Experiment gives NaCl (Fm-3m) a band gap of 8.75 eV (at an uncertain temperature). DFT (r2SCAN) gives rock-salt NaCl (Fm-3m) a computed VBM–CBM gap of 6.04 eV.

DFT (r2SCAN) predicts that HgBe$_3$S$_3$Se (No. 160) (+2% uniaxial deformation along [11-20], cell otherwise fixed) has a minimum optical phonon frequency ω$_{min}$ at the Γ point (imaginary modes negative) of 36.35 cm-1, a ⟨ε$_∞$⟩ of 5.896 and an isotropically averaged refractive index n(λ → ∞) of 2.428.

SevenNet-0 (machine-learned potential) gives SrZn2O3 (Immm) a compression modulus of 115 GPa.

DFT (r2SCAN) gives Ba$_2$Al$_2$O$_5$ (No. 12) a minimum optical phonon frequency ω$_{min}$ at the Γ point (imaginary modes negative) of 71.08 cm-1, an isotropic average of the lattice thermal conductivity tensor at 300 K of 3.757 W/mK and a mean phonon thermal conductivity κ$_{ph}$ at 300 K, excluding phonon-isotope scattering of 3.764 W/mK.

HISS gives Ti$_2$WAl$_3$ (No. 10) a cell volume per atom of 15.5 Å3/atom.

PET-OMAD-S (machine-learned potential) gives LaBiO$_2$I$_2$ (No. 99) a cell volume per atom of 25.6 Å3/atom.

DFT-PBEsol predicts that Hf$_2$Mn$_3$Fe (No. 166) (uniaxial [0001] strain of -1%) has an avg. transverse strain ε$_T$ of 0.347 %.

hybrid DFT (HSE06) gives NaGeSb (No. 186) (+1% biaxial strain parallel to (0001)) a computed smallest direct gap of 0.726 eV, an E(ε) − E(0) of 1.494 meV atom⁻¹ and an average of the two in-plane principal stresses (tension taken as positive) of 0.831 GPa.

DFT-PBEsol predicts that InGaAlAs$_3$ (No. 156) (uniaxial [0001] strain of -1.5%) has a cell volume per atom of 24.3 Å3/atom.

DFT-PBEsol predicts that AuRhCuZn (No. 216) has a minimum optical phonon frequency ω$_{min}$ at the Γ point (imaginary modes negative) of 139.2 cm-1, an electron-phonon interaction constant lambda of 0.094 and an electronic mean free path ℓ at 300 K of 43.41 nm.

hybrid DFT (HSE06) gives Mn$_5$HgS$_2$Te$_4$ (No. 156) (same cell size and shape as Cd$_5$HgS$_2$Te$_4$) a computed VBM–CBM gap of 0.85 eV.

SevenNet-l3i5 (machine-learned potential) gives ordered Mg$_{0.75}$Zn$_{0.25}$Se (No. 123) a G$_{Hill}$ of 33.30 GPa, a polycrystalline Young's modulus (Hill) of 85.64 GPa, an elastic constant C$_{11}$ of 112.5 GPa, an elastic constant C$_{12}$ of 39.69 GPa, an elastic constant C$_{13}$ of 47.49 GPa and an elastic constant C$_{33}$ of 105.6 GPa.

DFT-PBEsol predicts that MgRuAl (No. 47) has a compression modulus of 104 GPa.

DFT (LDA) predicts that Cs2O8IBr (I-4m2) (+1.5% biaxial strain in the (001) plane) has an E(ε) − E(0) of 1.227 meV atom⁻¹ and an average of the two in-plane principal stresses (tension taken as positive) of 0.630 GPa.

In experiments on MgZn2O3 (alloy, P63mc), the band gap is 3.99 eV (film, optical transmission). v2-sregTM gives MgZn$_2$O$_3$ (No. 139) (P = 6 GPa) a computed VBM–CBM gap of 1.90 eV.

DD-r²SCANH predicts that InGaSSe (C2/m) has a computed VBM–CBM gap of 2.03 eV.

DFT-PBEsol gives Al$_2$B$_3$N$_5$ (No. 160) (-2.25% biaxial strain parallel to (0001)) (remark: doubtful) a c-axis component of the lattice thermal conductivity tensor at 300 K of 51.44 W/mK.

PBEsol+DMFT predicts that Ru$_2$SiP (No. 123) has a maximum PM-phase persistent d-shell moment of 0.070 Bohr magnetons, a highest instantaneous on-site magnetic moment of the d electrons of 1.456 Bohr magnetons and a quasiparticle mass renormalisation of 1.095.

DFT-PBEsol gives HgBiOS (No. 5) a formation enthalpy of -0.68 eV per atom.

HSEsol predicts that Y2PtAg (Amm2) has a minimum optical phonon frequency ω$_{min}$ at the Γ point (imaginary modes negative) of 79.68 cm-1.

DFT (r2SCAN) predicts that CsVOBrCl$_3$ (No. 1) (+1% biaxial strain parallel to (100)) (remark: doubtful) has a ⟨ε$_∞$⟩ of 3.228 and an isotropically averaged refractive index n(λ → ∞) of 1.797.

PET-OMat-S+D3(BJ) (machine-learned potential) predicts that ordered AgGa$_{0.5}$Al$_{0.5}$S$_2$ (No. 82) has a G$_{Hill}$ of 16.85 GPa, a polycrystalline Young's modulus (Hill) of 46.77 GPa, an elastic constant C$_{11}$ of 89.27 GPa, an elastic constant C$_{12}$ of 63.13 GPa, an elastic constant C$_{13}$ of 62.24 GPa and an elastic constant C$_{33}$ of 75.74 GPa.

DFT-PBEsol gives Y2SbSe (C2/m) a cell volume per atom of 26.0 Å3/atom.

DFT-PBEsol predicts that Rb$_2$TeO$_4$ (No. 139) (remark: without LO-TO splitting) has a maximum zone-center phonon frequency (no LO-TO splitting) of 708 cm-1.